Simulation summary

RbNaCdS2 (space group I-4m2); PET-OMat-S (machine-learned potential); C44: 0.81 GPa; Voigt-Reuss-Hill Poisson ratio ν_VRH: 0.359
KHI2 (space group I4/mcm, #140); r2SCAN+D3(BJ)-ATM; calculated energy band gap: 4.21 eV
SnGe2SiS8 (space group P-4, #81), at the lattice parameters of SnGe2SiSe8; HISS; calculated energy band gap: 4.10 eV
SrLiAs (space group P-6m2, #187); SevenNet-l3i5 (machine-learned potential); mean atomic volume: 24.5 A^3/atom [experimental value: SrLiAs (Pnma): volume 23.13 Å³/atom (295 K, diffraction)]
ZnMgLa2N (space group P4/mmm, #123); hybrid DFT (HSE06); calculated energy band gap: 0.00 eV
V2Mo3 (space group Fmmm); DFT (r2SCAN); mean atomic volume: 14.6 A^3/atom
spinel trigermanium tetranitride; WC; calculated Eg^dir: 2.154 eV
nickel orthovanadate (space group P-1, #2); DFT (PBEsol); magnetic moment: 0.31 μB/atom